First-principles data

ordered In0.75Al0.25N [Pm, no. 6] | GFN1-xTB (tight binding) | modulus of rigidity (Hill average) 31.94 GPa | aggregate Young's modulus Y (VRH) 84.63 GPa | ν_H 0.325 | H_V (empirical estimate) 4.824 GPa | longitudinal sound velocity v_l (polycrystalline) 4.717 km/s | isotropic aggregate V_S 2.403 km/s
Al2AgCo [P4/mmm, no. 123] | DFT (PBEsol) | longitudinal sound velocity v_l (polycrystalline) 5.692 km/s | isotropic aggregate V_S 3.009 km/s | elastic-constant Debye temperature T_D 419.3 K
VSi2C3 [P3m1, no. 156] | DFT (PBEsol) (remark: doubtful: the average over energy may be far from the value at the Fermi level itself, and can even change the other way) | electronic DOS in a window of about ±0.4 eV centered on the Fermi energy 0.265 states/eV per atom
In2MnF4 [I4/mmm] | HSE06 hybrid DFT | calculated band-gap energy 2.5 eV
ditantalum pentoxide (Ta2O5) [Cm, no. 8] | DFT (PBEsol) | calculated band-gap energy 3.1 eV [measured: Ta2O5 (phase not stated): band gap = 3.9 eV]
ScYN2 [P4/mmm, no. 123], under uniaxial strain of -1% in the [110] direction | DFT (PBEsol) (remark: without LO-TO splitting) | highest optical phonon frequency at Γ 523 1/cm
Sc2PbB2O7 [R32, no. 155] | r2SCAN meta-GGA | mean atomic volume 17 Å³/atom
TaTi3Si4 [Pmmm], +1.5% biaxial strain in the (001) plane | r2SCAN meta-GGA | mean atomic volume 15 Å³/atom
rutile vanadium(IV) oxide, alternating spin-up and spin-down (110) planes | r2SCAN meta-GGA | magnetic moment per atom 0.0 Bohr magnetons per atom
ordered WS1.75Se0.25 [P3m1, no. 156], under biaxial strain of +1.6% in the (0001) plane | HSE06@PBE | calculated band-gap energy 1.1 eV
MnGa2SiO6 [P-6m2], at 6 GPa | DFT (PBEsol) | electronic DOS in a window of about ±0.2 eV centered on the Fermi energy 0.201 states/eV per atom | spin polarisation in the vicinity of the Fermi level -2.10 % | highest spin moment of any atom 3.725 Bohr magnetons
Al2ZrO5 [Cmcm] | rigid-ion Morse (force field) | mean atomic volume 11 Å³/atom
ordered SnS0.5Se0.5, 2D sheet | LAK | valence band maximum below the vacuum level 4.4 eV
MoHfGaAlO8 [Cm, no. 8] | DFT (PBEsol) (remark: doubtful) | reciprocal of the direction-averaged inverse hole effective mass 6.127 m0
cubic Laves phase Au2Na | DFT-LDA | mean atomic volume 19 Å³/atom [measured: volume = 20.16 Å³/atom (diffraction)]
InTh2H4 [I4/mcm, no. 140], fixed Th2AlH4 cell | DFT (PBEsol) | K_0 123 GPa